First-principles data

| Formula | Symmetry | System | Theory | Result | measured |
|---|---|---|---|---|---|
| TiTe2 | P63mc | - | r²SCAN+D3(BJ) | unit-cell parameter a 3.762 Å; c 13.47 Å; mass density 6.097 g/cm³; mean distance to the closest neighbouring atom 2.761 Å; minimum distance from Te to its nearest neighbors 2.758 Å; longest Te–neighbour distance in the first coordination sphere 2.766 Å | TiTe2 (CdI2 type, P-3m1): density 6.26 g/cm³ (X-ray diffraction) |
| full-Heusler MnCo<sub>2</sub>Si | - | - | DFT-r2SCAN | unit-cell parameter a 5.584 Å; mass density 7.663 g/cm³; mean distance to the closest neighbouring atom 2.418 Å; minimum distance from Co to its nearest neighbors 2.418 Å; longest Co–neighbour distance in the first coordination sphere 2.418 Å | a = 5.654 Å (bulk) |
| Sr2ScO3Cl | P4/nmm | +1.5% uniaxial strain along [110] | DFT-r2SCAN | unit-cell parameter a 4.106 Å; c 14.05 Å; mass density 4.257 g/cm³; mean distance to the closest neighbouring atom 2.289 Å; minimum distance from Cl to its nearest neighbors 2.961 Å; longest Cl–neighbour distance in the first coordination sphere 3.611 Å | unstrained Sr2ScO3Cl (P4/nmm): a = 4.081, c = 14.111 Å (single crystal, X-ray diffraction) |
| BaSr<sub>3</sub>Ni<sub>4</sub>Si<sub>4</sub> | I4mm, no. 107 | 1 GPa | DFT-r2SCAN | unit-cell parameter a 5.663 Å; c 17.66 Å; mass density 4.381 g/cm³; mean distance to the closest neighbouring atom 2.586 Å; minimum distance from Ba to its nearest neighbors 3.320 Å; longest Ba–neighbour distance in the first coordination sphere 4.010 Å | - |